DFT results

| formula | symmetry | system | theory | remark | result | experiment |
|---|---|---|---|---|---|---|
| Mo₃WSe₂Te₆ | P3m1, No. 156 | -1.5% uniaxial strain along [1-100] | rev-vdW-DF2 | - | lattice parameter a 3.440 Å; length of lattice vector c 27.68 Å; ρ_calc 8.092 g cm⁻³; average distance from each atom to its closest neighbor 2.662 Å; shortest Te–neighbor distance in the first coordination shell 2.710 Å; maximum first-shell Te–neighbour separation r_max 2.731 Å | - |
| simple cubic elemental antimony | - | at 1.5 GPa | r2SCAN | doubtful: the k-mesh, or the interpolation on it, may be too coarse | lattice parameter a 3.066 Å; ρ_calc 7.015 g cm⁻³; average distance from each atom to its closest neighbor 3.066 Å; shortest Sb–neighbor distance in the first coordination shell 3.066 Å; maximum first-shell Sb–neighbour separation r_max 3.066 Å; dilatation ΔV/V -2.689 % | Sb (Pm-3m) at ambient pressure: a = 3.16 Å (diffraction); Sb (hex, R-3m) at ambient pressure: density 6.697 g/cm³ |
| TaMo | P4/nmm | - | PBE | - | lattice parameter a 3.218 Å; length of lattice vector c 6.531 Å; ρ_calc 13.60 g cm⁻³; average distance from each atom to its closest neighbor 2.774 Å | - |
| AsTe | Fm3̄m, No. 225 | +0.8% uniaxial strain along [111] | PBE | - | lattice parameter a 5.925 Å; ρ_calc 6.467 g cm⁻³; average distance from each atom to its closest neighbor 2.963 Å; shortest As–neighbor distance in the first coordination shell 2.963 Å; maximum first-shell As–neighbour separation r_max 2.963 Å; avg. transverse strain εT -0.344 % | - |
| InAlGa₂Sb₄ | Pmm2, No. 25 | +3% uniaxial strain along [010] | PBE | - | lattice parameter a 4.473 Å; b-axis length 18.62 Å; length of lattice vector c 6.183 Å; ρ_calc 4.956 g cm⁻³; average distance from each atom to its closest neighbor 2.733 Å; shortest Ga–neighbor distance in the first coordination shell 2.699 Å | - |
| SnSi₂CGe₂ | P3m1, No. 156 | at 10 GPa | r2SCAN | - | lattice parameter a 3.660 Å; length of lattice vector c 18.40 Å; ρ_calc 5.168 g cm⁻³; average distance from each atom to its closest neighbor 2.158 Å; shortest C–neighbor distance in the first coordination shell 1.869 Å; maximum first-shell C–neighbour separation r_max 1.869 Å | - |
| rhenium(VI) oxide (ReO₃) | P6₃22, No. 182 | -3% biaxial strain in the (0001) plane | PBEsol | - | lattice parameter a 4.702 Å; length of lattice vector c 4.545 Å; ρ_calc 8.939 g cm⁻³; average distance from each atom to its closest neighbor 1.877 Å; shortest Re–neighbor distance in the first coordination shell 1.877 Å; maximum first-shell Re–neighbour separation r_max 1.877 Å | unstrained ReO3 (P6322): a = 4.85, c = 4.48 Å (powder X-ray diffraction); unstrained ReO3 (Pm-3m): density 7.43 g/cm³ |
| ReMo₃S₈ | Pmm2, No. 25 | -1% biaxial strain in the (010) plane | r2SCAN+D3(BJ) | - | lattice parameter a 3.131 Å; b-axis length 12.35 Å; length of lattice vector c 5.444 Å; ρ_calc 5.764 g cm⁻³; average distance from each atom to its closest neighbor 2.386 Å; shortest Mo–neighbor distance in the first coordination shell 2.393 Å | - |
| Ru2GeSi | P21 | at 3 GPa | PBEsol | - | lattice parameter a 4.734 Å; b-axis length 4.741 Å; length of lattice vector c 4.748 Å; ρ_calc 9.438 g cm⁻³; average distance from each atom to its closest neighbor 2.407 Å; shortest Si–neighbor distance in the first coordination shell 2.389 Å | - |
| hexagonal nickel monoantimonide | - | +0.75% biaxial strain in the (0001) plane | PBE | - | lattice parameter a 3.999 Å; length of lattice vector c 5.128 Å; ρ_calc 8.437 g cm⁻³; average distance from each atom to its closest neighbor 2.603 Å; shortest Sb–neighbor distance in the first coordination shell 2.641 Å; maximum first-shell Sb–neighbour separation r_max 2.641 Å | unstrained NiSb (NiAs type, P63/mmc): a = 3.942, c = 5.155 Å; unstrained NiSb (breithauptite, P63/mmc): density 8.639 g/cm³ (X-ray density) |
| Hf2ZrSi3N8 | P1 | - | PBEsol | - | lattice parameter a 5.722 Å; b-axis length 5.726 Å; length of lattice vector c 5.751 Å; ρ_calc 6.630 g cm⁻³; average distance from each atom to its closest neighbor 1.805 Å; shortest Zr–neighbor distance in the first coordination shell 1.975 Å | - |
| Co5Cu3 | P-6m2 | +1.2% biaxial strain in the (0001) plane | PBE | - | lattice parameter a 2.545 Å; length of lattice vector c 16.45 Å; ρ_calc 8.733 g cm⁻³; average distance from each atom to its closest neighbor 2.496 Å; shortest Cu–neighbor distance in the first coordination shell 2.545 Å; maximum first-shell Cu–neighbour separation r_max 2.585 Å | - |
| Co₄V₃TiSi₄ | Pm, No. 6 | +1.6% uniaxial strain along [100] | PBEsol | - | lattice parameter a 6.024 Å; b-axis length 3.532 Å; length of lattice vector c 6.760 Å; ρ_calc 6.336 g cm⁻³; average distance from each atom to its closest neighbor 2.322 Å; shortest Si–neighbor distance in the first coordination shell 2.216 Å | - |
| Au6In4SnBi | C2/m | -2.4% biaxial strain in the (010) plane | PBE | - | lattice parameter a 14.36 Å; b-axis length 5.181 Å; length of lattice vector c 9.306 Å; ρ_calc 11.83 g cm⁻³; average distance from each atom to its closest neighbor 2.835 Å; shortest Au–neighbor distance in the first coordination shell 2.801 Å | - |
| CuPtCo | P3m1, No. 156 | +4.5% biaxial strain in the (0001) plane | PBE | - | lattice parameter a 2.796 Å; length of lattice vector c 6.170 Å; ρ_calc 12.62 g cm⁻³; average distance from each atom to its closest neighbor 2.560 Å; shortest Co–neighbor distance in the first coordination shell 2.529 Å; maximum first-shell Co–neighbour separation r_max 2.796 Å | - |
| B2 MnNi | Pm3̄m, No. 221 | - | PBEsol | - | lattice parameter a 2.869 Å; ρ_calc 7.989 g cm⁻³; average distance from each atom to its closest neighbor 2.485 Å | a = 2.97 Å (β, cubic, powder, precipitate isolated from aged Fe-Ni-Mn martensite, X-ray diffraction) |
| GeSi5 | P3m1 | +2.25% biaxial strain in the (0001) plane | PBEsol | - | lattice parameter a 3.955 Å; length of lattice vector c 9.381 Å; ρ_calc 2.784 g cm⁻³; average distance from each atom to its closest neighbor 2.370 Å; shortest Ge–neighbor distance in the first coordination shell 2.405 Å; maximum first-shell Ge–neighbour separation r_max 2.416 Å | - |
| AlGaP₂ | P3m1, No. 156 | -1.6% uniaxial strain along [0001] | PBE | - | lattice parameter a 3.895 Å; length of lattice vector c 6.279 Å; ρ_calc 3.193 g cm⁻³; average distance from each atom to its closest neighbor 2.370 Å; shortest P–neighbor distance in the first coordination shell 2.369 Å; maximum first-shell P–neighbour separation r_max 2.381 Å | - |
| NiPtCo₂Fe₂ | Amm2, No. 38 | +2.4% biaxial strain in the (010) plane | PBEsol | - | lattice parameter a 3.597 Å; b-axis length 3.538 Å; length of lattice vector c 11.10 Å; ρ_calc 11.36 g cm⁻³; average distance from each atom to its closest neighbor 2.523 Å; shortest Fe–neighbor distance in the first coordination shell 2.523 Å | - |
| tungsten mononitride (WN) | I4/mmm, No. 139 | - | PBE | - | lattice parameter a 2.834 Å; length of lattice vector c 12.25 Å; ρ_calc 13.36 g cm⁻³; average distance from each atom to its closest neighbor 2.090 Å; shortest interatomic distance involving W 2.090 Å | WN (phase not stated): density 15940 kg/m³ |
| rock-salt TiN | Fm-3m | at 12 GPa | PBEsol | - | lattice parameter a 4.159 Å; ρ_calc 5.712 g cm⁻³; average distance from each atom to its closest neighbor 2.080 Å; shortest N–neighbor distance in the first coordination shell 2.080 Å; maximum first-shell N–neighbour separation r_max 2.080 Å; dilatation ΔV/V -3.615 % | TiN (Fm-3m) at ambient pressure: a = 4.24 Å; TiN (face-centred cubic, Fm-3m) at ambient pressure: density 5.43 g/cm³ |
| Sn₃TiS₄Se₄ | Cm, No. 8 | +3% uniaxial strain along [100] | r2SCAN | - | lattice parameter a 13.02 Å; b-axis length 7.498 Å; length of lattice vector c 7.397 Å; ρ_calc 4.673 g cm⁻³; average distance from each atom to its closest neighbor 2.552 Å; shortest Ti–neighbor distance in the first coordination shell 2.405 Å | - |
| lanthanum copper oxysulfide (LaCuOS) | P4/nmm, No. 129 | - | PBE | - | lattice parameter a 3.995 Å; length of lattice vector c 8.556 Å; ρ_calc 6.091 g cm⁻³; average distance from each atom to its closest neighbor 2.394 Å | a = 3.994, c = 8.521 Å, density 6.14 g/cm³ (measured density) |
| BiCd₂ | P6₃/mmc, No. 194 | at 1.5 GPa | PBE | - | lattice parameter a 5.426 Å; length of lattice vector c 6.176 Å; ρ_calc 9.151 g cm⁻³; average distance from each atom to its closest neighbor 3.088 Å; shortest Cd–neighbor distance in the first coordination shell 3.088 Å; maximum first-shell Cd–neighbour separation r_max 3.492 Å | - |